When GeSe (Pnma) at ambient pressure is measured, the volume is 22.91 Å³/atom (diffraction). We ran DFT (LDA) on GeSe (germanium(II) selenide) (P6_3mc, #186) (under 2 GPa pressure) and found that its cell volume per atom is 26.5 Å³ per atom. When the Ni-Zn-Sn compound NiZnSn8 (C222, #21) (under biaxial strain of +1.5% in the (100) plane) is calculated with PET-MAD-S 1.6 (machine-learned potential), the cell volume per atom is 24.4 Å³ per atom.